| Compound | Symmetry | Case | Method | Remark | Result | expt. |
|---|---|---|---|---|---|---|
| B20 NiSi | - | - | r2SCAN+rVV10 | doubtful: it includes the strain energy of another functional's geometry | formation energy -0.39 eV per atom | NiSi (Pnma): formation enthalpy -86.3 kJ/mol |
| cubic Ba2TiSnO6 | Fm-3m | neutral Cu interstitial (Cu_i), 30-atom cell, from the pure elements | DFT (PBEsol) | doubtful | formation energy 5.26 eV | - |
| trigonal Ta2WN3 | P3 | Ti-for-W substitution (Ti_W), 1 in 6 | optB88-vdW | doubtful: it includes the strain energy of another functional's geometry | substitution energy -4.41 eV | - |
| Ge4Si | Cm | - | AM05 | - | calculated widest gap near the Fermi level 0.472 eV; calculated gap between filled and empty levels 0.472 eV | Ge0.8Si0.2 (diamond, random alloy, Fd-3m): band gap 0.85 eV (300 K) |
| monoclinic Fr2ZnCdSbAs | Cm | - | r2SCAN meta-GGA | - | bulk modulus 26 GPa | - |
| hexagonal TaNb3Cr3 | P6mm | - | HSE06 hybrid DFT | - | volume 15.2 Å³ per atom | - |
| orthorhombic GaO(100) surface | Immm | 9.8 Å film | DFT-LDA | doubtful: it includes the strain energy of another functional's geometry | surface energy 1.19 J/m² | - |
| rhombohedral Zr5S8 | R-3m | - | r2SCAN meta-GGA | - | density of states within about 0.4 eV of the Fermi level 0.360 states/eV per atom | - |
| rhombohedral Y4Ir2Pd(10-11) surface | R-3m | 8.2 Å film | DFT (PBEsol) | - | density of states within about 0.2 eV of the Fermi level 0.807 states/eV per atom | - |
| cubic Ca12SnSi3O4 | Im-3m | - | DFT (PBEsol) | - | formation energy -1.59 eV per atom | - |
| InAl5P2As4 | Pm | - | r2SCAN meta-GGA | - | lattice constant a 6.954 Å; lattice constant b 4.012 Å; lattice constant c 9.852 Å | - |
| MnIr3 | Pm-3m | (111) surface, 6.5 Å film | DFT (PBEsol) | - | net magnetic moment 0.56 μB per atom | - |
| monoclinic Rh2Ni5Al7 | P2/m | neutral Al-on-Ni antisite (Al_Ni) (site 2 of 3), 28-atom cell, from the pure elements | r2SCAN meta-GGA | - | formation energy 1.47 eV | - |
| L12 CrPt3 | - | - | PBEsol+DMFT | - | largest lasting moment of a d shell in the paramagnet 3.499 μB; largest instantaneous moment of a d shell 3.748 μB | - |
| cubic YAg5 | F-43m | In-for-Ag substitution (In_Ag) (6-fold site), 1 in 20 | PET-OMat-S (machine-learned potential) | - | substitution energy -0.29 eV | - |
| Hf2TiIrO8 | - | slab model of the (010) surface, about 10 Å thick ({110} on the underlying tetragonal axes), with S for the outermost O | DFT-LDA | doubtful: the smearing may have much effect on the result | net magnetic moment 0.03 μB per atom | - |
| Zr3Ti2NbSn2Pb | Amm2 | - | OFR2 | - | density of states within about 0.4 eV of the Fermi level 0.711 states/eV per atom | - |
| monoclinic BaSiS3 | C2/m | - | HSE06 hybrid DFT | - | volume 25.6 Å³ per atom | - |
| hexagonal Y4SnN2S | P-6m2 | neutral N vacancy defect (Vac_N), 32-atom cell | r2SCAN meta-GGA | - | density of states within about 0.4 eV of the Fermi level 0.382 states/eV per atom | - |
| tetragonal ScMnGe | I4/mmm | - | PBEsol+SOC | - | density of states within about 0.2 eV of the Fermi level 0.897 states/eV per atom; largest spin moment on one atom 1.880 μB; largest orbital moment on one atom, in size 0.015 μB | - |
| orthorhombic Pd8AuSn2(010) surface | Immm | 10.8 Å film | DFT (PBEsol) | - | density of states within about 0.2 eV of the Fermi level 0.481 states/eV per atom | - |
| tetragonal EuZn2Ga2 | P4/nmm | - | HISS | - | net magnetic moment 1.40 μB per atom | - |
| rhombohedral BaGa | R-3m | neutral Ga self-interstitial (Ga_i), 28-atom cell, Ba-rich | r2SCAN meta-GGA | doubtful | formation energy 1.16 eV | - |
| monoclinic SrAgCrSe3 | P2_1/m | neutral Cr vacancy defect (Vac_Cr), 24-atom cell | r2SCAN meta-GGA | doubtful: the moment doesn't fit the electron count, so bands are partly filled on this k-mesh | calculated widest gap near the Fermi level 0.600 eV; calculated gap between filled and empty levels 0.000 eV | - |
| PtCoGe | - | slab model of the (010) surface, about 9 Å thick (on the ordered crystal's own axes), with Ru for the outermost Co | HSE06 hybrid DFT | - | calculated band gap 0.00 eV | - |
| tetragonal MnAu4Ag | P4/mmm | Mo-for-Mn substitution (Mo_Mn), 1 in 4 | AM05 | not the ground state | density of states within about 0.4 eV of the Fermi level 0.505 states/eV per atom; spin polarisation near the Fermi level -6.67 %; net spin moment of the cell 13.82 μB; largest spin moment on one atom 4.046 μB | - |
| RbHS | R3m | (11-20) surface, 7.7 Å film | r2SCAN meta-GGA | - | electron affinity 1.26 eV | - |
| trigonal Mg6Pd2Cu(11-20) surface | P-3m1 | 9.1 Å film | r2SCAN meta-GGA | doubtful | density of states within about 0.2 eV of the Fermi level 0.377 states/eV per atom | - |
| tetragonal La2AgCu3As4 | P-4m2 | neutral Cu vacancy defect (Vac_Cu) (4-fold site), 30-atom cell | r2SCAN+D3(BJ)-ATM | - | density of states within about 0.4 eV of the Fermi level 0.184 states/eV per atom | - |
| tetragonal Ni4BC | I422 | - | PET-OMat-S (machine-learned potential) | - | volume 8.7 Å³ per atom | - |
| orthorhombic Zr2S3Se | Pmn2_1 | two-dimensional crystal, 2 layers | r2SCAN+D3(BJ) | - | cleavage energy 0.34 J/m² | - |
| MnP-type RhGe(001) surface | - | 9.7 Å film | r2SCAN meta-GGA | doubtful: it includes the strain energy of another functional's geometry | surface energy 1.72 J/m² | - |